Q: What does DFT (r2SCAN) give for F substituting for H in BaGa2H2 (P-3m1) (1 in 12)?
A: The density of states N(E) averaged over approximately E$_{F}$ ± 0.4 eV is 0.062 states/eV per atom.

Task: estimate the DFT-PBEsol result for Ca substituting for Y in YNbO4 (P2/c) (1 in 4).
Answer: calculated largest spacing between adjacent energy levels near the Fermi level 3.457 eV and calculated electronic gap between occupied and empty levels 0.000 eV
Measurements on YNbO4 (C2/c) find an optical gap of 4.4 eV (at an unstated temperature, from Tauc plots of transmittance, on a single crystal).

Q: What does DFT-PBEsol give for In2Ga2P3As (Pmm2)?
A: The a is 4.034 Å, the b lattice parameter is 8.043 Å and the lattice parameter c is 5.731 Å.

Q: What does DFT-PBE give for a neutral S vacancy (site 4 of 6) in WMo$_{2}$S$_{6}$ (Cm) (vs. pure elements, 27 atoms/cell) (remark: doubtful: it includes the strain energy of another functional's geometry)?
A: The defect formation energy is 2.46 eV.